DFT results

Compound	Symmetry	System	Method	Remark	Result	experiment
CoNiAl2 (110) surface	P4/mmm	6.0 Å slab	MEAM (force field)	-	surface energy 1.5 J/m²	-
InAlO3	R-3c	-	GGA-PBEsol	-	density 6.331 g/cm³; mean distance to the nearest neighbour 1.943 Å; lattice constant a 5.182 Å; lattice constant c 12.84 Å; mean distance from In to its 3 nearest neighbours 2.070 Å	-
Pt2GeSi	Pmn21	(100) surface, 7.3 Å film	GGA-PBEsol	doubtful: it includes the strain energy of another functional's geometry	surface energy 1.5 J/m²	-
hexagonal diamond tin (0001) surface	P63/mmc	slab thickness 11.3 Å, H-passivated	DFT-LDA	doubtful	work function 4.4 eV	-
Y3NbO7	Cmcm	-	GGA-PBE	doubtful: it includes the strain energy of another functional's geometry	energy of formation -3.4 eV per atom	-
WPb2 (0001) surface	P6222	7.6 Å slab	GGA-PBEsol	-	surface energy 0.8 J/m²	-
Zr2InC MAX phase	-	neutral carbon monovacancy (VC), cell size N_atoms = 32	GGA-PBEsol	-	density of states within about 0.4 eV of the Fermi level 0.421 states/eV per atom	-
VSnO4 (100) surface	Cmmm	9.7 Å slab	PW91	doubtful	density of states within about 0.2 eV of the Fermi level 0.133 states/eV per atom; spin polarisation near the Fermi level 100 %	-
B33 ZrNi	Cmcm	(001) surface, 8.1 Å film	SCAN	-	density of states within about 0.2 eV of the Fermi level 0.822 states/eV per atom	-
YbTlSSe (11-20) surface	R3m	8.4 Å slab	GGA-PBE	-	mean distance to the nearest neighbour 2.738 Å; distance between the film's outermost nuclei 6.634 Å; shortest distance between two atoms 2.589 Å	-
Y2TaNbO8	P2	neutral oxygen monovacancy (VO) (site 2 of 4), cell size N_atoms = 24	GGA-PBE	-	largest shift of a host atom 0.230 Å	-
PtNiSi2	Pmc21	(010) surface, 17.3 Å film	PET-OMat-S (machine-learned potential)	-	surface energy 1.8 J/m²	-
NiAs-type SnCu (10-10) surface	-	7.1 Å slab	WC	doubtful: it includes the strain energy of another functional's geometry	surface energy 1.2 J/m²	-
HfTiMo2C4	C2/m	(010) surface, 4.7 Å film	PET-OMAD-S (machine-learned potential)	-	surface energy 3.2 J/m²	-
CaCuP (11-20) surface	P63/mmc	6.1 Å slab	GGA-PBE	-	ionization potential 4.1 eV	-
nickel disilicide	P-3m1	-	revPBE	doubtful: it includes the strain energy of another functional's geometry	energy of formation -0.1 eV per atom	NiSi2 (Fm-3m): formation enthalpy -94.2 kJ/mol, or -0.325 eV/atom (298 K)
Ga3As2Sb (100) surface	C2	12.4 Å slab	GGA-PBEsol	-	mean distance to the nearest neighbour 2.475 Å; distance between the film's outermost nuclei 11.04 Å; shortest distance between two atoms 2.417 Å	-
Zr2TiN3 (110) surface	I4/mmm	9.0 Å slab	PET-OMat-S (machine-learned potential)	-	surface energy 1.1 J/m²	-
W2MoS6	Cm	2D sheet, N = 2 layers	HSE06@PBE	doubtful	ionization potential 5.5 eV	-
ordered Ga1.5Al0.5O3	Cm	neutral oxygen monovacancy (VO) (site 4 of 6), cell size N_atoms = 30	GGA-PBEsol	-	theoretical widest gap near the Fermi level 2.275 eV; theoretical gap between filled and empty levels 2.275 eV	Ga1.5Al0.5O3 (alloy, monoclinic beta, C2/m): band gap 5.15 eV (film, XPS energy loss onset)
CuCrTe2	P-4m2	2D sheet, 1-layer slab	rev-vdW-DF2	-	work function 4.8 eV	-
TiSe	P63/mmc	neutral B interstitial, 36-atom cell, Ti-rich	r2SCAN meta-GGA	doubtful: it includes the strain energy of another functional's geometry	defect formation energy 3.4 eV	-
BN	Cmc21	neutral B vacancy, under -3% of biaxial strain in the (10-10) plane, 32-atom cell	GGA-PBEsol	-	mean outward shift of the defect site's first shell of neighbours 0.103 Å; largest shift of a host atom 0.142 Å	-
SnMoSe4	P-6m2	-	DFT-LDA	-	density of states within about 0.4 eV of the Fermi level 0.324 states/eV per atom	-
In3NPAs	P3m1	substitutional silicon impurity at the arsenic site (SiAs), sublattice concentration 1/9	DFT-LDA	-	density of states within about 0.4 eV of the Fermi level 0.126 states/eV per atom	-
ZnSnBr6	R3	-	PBE+D3	-	lowest optical phonon at the zone centre (negative if imaginary) 63.07 cm⁻¹	-
Al6P5N	P31m	neutral nitrogen interstitial (N_i), cell size N_atoms = 36	vdW-DF	doubtful	theoretical widest gap near the Fermi level 0.688 eV	-
InGaO3 II (10-10) surface	-	5.7 Å slab	HSE06@PBE	-	ionization potential 7.6 eV	-
hexagonal close-packed metallic lithium	-	neutral lithium interstitial (Li_i), pure-element reservoirs, 48-atom supercell	GGA-PBE	-	defect formation energy 0.7 eV	-
YTeCl	P63mc	(11-20) surface, 4.2 Å film	GGA-PBEsol	-	ionization potential 5.8 eV	-
Mg4I7Br	P3m1	-	r2SCAN+rVV10	doubtful: it includes the strain energy of another functional's geometry	energy of formation -1.5 eV per atom	-
Ag2Sb2Te3Se	I4/mmm	-	r2SCAN meta-GGA	-	energy of formation -0.1 eV per atom	-